{"compound": "Au2S", "space_group": "Pn-3m, no. 224", "method": "r²SCAN", "bulk elastic modulus [GPa]": 79, "measured": "bulk modulus = 18.6 GPa (cubic cuprite-type, powder, 300 K, diamond-anvil cell synchrotron XRD)"}
{"compound": "Pb", "space_group": "Fm-3m", "method": "PBEsol", "average volume per atom [Å^3/atom]": 29.9, "measured": "volume = 30.32 Å³/atom (diffraction)"}